Calculated properties

r²SCAN run on PtMg2BaGe (I4mm, tetragonal) finished: bulk modulus B = 58 GPa
r²SCAN run on B2 CoTi (Pm-3m, cubic) finished: bulk modulus B = 161 GPa [expt.: bulk modulus 154 GPa]
r²SCAN+rVV10 run on AlZn2CuTe4 (I-42m, tetragonal) finished: bulk modulus B = 55 GPa
r²SCAN run on Ga7Ni5Sc (Imm2, orthorhombic) finished: bulk modulus B = 142 GPa
r²SCAN run on ScZrGa4 (Imm2) finished: bulk modulus B = 105 GPa
r²SCAN run on Ga3Ru2Ni (P4/mmm, tetragonal) finished: bulk modulus B = 206 GPa
r²SCAN+rVV10 run on Bi4Ba8OF2 (I4/mmm, tetragonal) finished: bulk modulus B = 38 GPa
r²SCAN run on GaRh3Ni (Cmcm, orthorhombic) finished: bulk modulus B = 229 GPa
r²SCAN run on RuMn2Hf3 (Cmmm, orthorhombic) finished: bulk modulus B = 147 GPa
r²SCAN+rVV10 run on La3CI5 (P-1, triclinic) finished: bulk modulus B = 20 GPa
r²SCAN run on AgLa4 (I4/mmm, tetragonal) finished: bulk modulus B = 33 GPa
r²SCAN run on GeTe2F12 (Pnnm, orthorhombic) finished: bulk modulus B = 21 GPa
r²SCAN run on RuInCa2O6 (P21/c, monoclinic) finished: bulk modulus B = 163 GPa
r²SCAN run on Ba12Ag6Sn (Im-3) finished: bulk modulus B = 16 GPa
r²SCAN run on Pt6MoMg (P4/mmm, tetragonal) finished: bulk modulus B = 239 GPa
r²SCAN run on ZnAuSr6 (I4/mmm, tetragonal) finished: bulk modulus B = 19 GPa
r²SCAN+rVV10 run on C14H18Cl2N2Pd (P-1, triclinic) finished: bulk modulus B = 12 GPa
r²SCAN run on PtPdRh (P3m1, trigonal) finished: bulk modulus B = 204 GPa
r²SCAN+rVV10 run on Y8SnSb3Te4 (R-3m) finished: bulk modulus B = 64 GPa
r²SCAN run on PbPd2Sc (Fm-3m, cubic) finished: bulk modulus B = 122 GPa
r²SCAN run on Ga2Ni4Sr3 (C2/m, monoclinic) finished: bulk modulus B = 49 GPa
r²SCAN run on ZnAgZr (P-6m2, hexagonal) finished: bulk modulus B = 110 GPa
r²SCAN run on FePrSi (P4/nmm, tetragonal) finished: bulk modulus B = 74 GPa
r²SCAN run on Sr2ZnAl7 (P-4m2) finished: bulk modulus B = 58 GPa